rSCAN predicts that rhombohedral ordered In$_{0.25}$Al$_{0.75}$P in R3m has an average volume per atom of 22 A^3/atom.
r²SCAN gives tetragonal TiTa$_2$NbGe$_4$ in I$\bar{4}$m2 an average volume per atom of 18 A^3/atom.
r²SCAN gives D022 vanadium trialuminide (3 GPa) an average volume per atom of 14 A^3/atom.
r²SCAN predicts that tetragonal WTa$_3$ in P4/mmm has an average volume per atom of 17 A^3/atom.
PBEsol predicts that cubic BaSnO3 in Pm-3m (at 10 GPa) has an average volume per atom of 13 A^3/atom. In the lab, BaSnO3 (Pm-3m) at ambient pressure shows a volume of 13.87 Å³/atom (diffraction).
PBEsol gives half-Heusler ScNiSb in F-43m (+1% biaxial strain in the (111) plane) an average volume per atom of 19 A^3/atom.
PBE+D3(BJ) gives CdZnSe2 in P-4m2 (-2% uniaxial strain along [001]) an average volume per atom of 25 A^3/atom.
r²SCAN predicts that hexagonal CaZn$_5$ in P6/mmm has an average volume per atom of 17 A^3/atom.
SCAN predicts that CuAu-ordered Al$_{0.5}$Ga$_{0.5}$As has an average volume per atom of 23 A^3/atom.
MACE-MPA-0 (machine-learned potential) predicts that B2 RuZr in Pm-3m has an average volume per atom of 18 A^3/atom. In the lab, it shows a volume of 17.21 Å³/atom (diffraction).
PET-OMat-S (machine-learned potential) predicts that fcc niobium dihydride has an average volume per atom of 8 A^3/atom. Experiment gives it a volume of 7.92 Å³/atom (diffraction).
PET-MAD-S 1.6 (machine-learned potential) gives AlB2-type yttrium disilicide an average volume per atom of 19 A^3/atom. Experiment gives it a volume of 17.53 Å³/atom (diffraction).
PBEsol gives bcc vanadium an average volume per atom of 13 A^3/atom. When it is measured, the volume is 13.82 Å³/atom (diffraction).
LDA gives tetragonal Ti$_2$Fe in I4/mcm an average volume per atom of 14 A^3/atom.
PBEsol gives wurtzite zinc sulphide an average volume per atom of 19 A^3/atom. Experiment gives ZnS (P63mc) a volume of 19.81 Å³/atom (diffraction).
PBEsol gives tetragonal InScAl$_2$N$_4$ in I$\bar{4}$ an average volume per atom of 12 A^3/atom.
PW91 predicts that rhombohedral SbGaP$_2$ in R3m has an average volume per atom of 27 A^3/atom.
EAM (force field) predicts that fcc gold (2 GPa) has an average volume per atom of 17 A^3/atom. Measurements on Au (Fm-3m) at ambient pressure find a volume of 16.96 Å³/atom (diffraction).
LDA predicts that cubic Al$_4$As$_3$N in P$\bar{4}$3m has an average volume per atom of 19 A^3/atom.
PBEsol predicts that tetragonal Zr$_2$TaC$_3$ in I4/mmm has an average volume per atom of 12 A^3/atom.
r²SCAN predicts that Cs2AgAsBr6 in Fm-3m has an average volume per atom of 33 A^3/atom.
r²SCAN predicts that rock-salt lutetium monosulfide has an average volume per atom of 19 A^3/atom. Experiment gives LuS (Fm-3m) a volume of 18.82 Å³/atom (diffraction).
PET-OMAD-S (machine-learned potential) predicts that tetragonal ordered Mg$_{0.5}$Cd$_{0.5}$O in P4/mmm has an average volume per atom of 12 A^3/atom.
PET-OMAD-S (machine-learned potential) gives BaGaGeH in P3m1 an average volume per atom of 21 A^3/atom.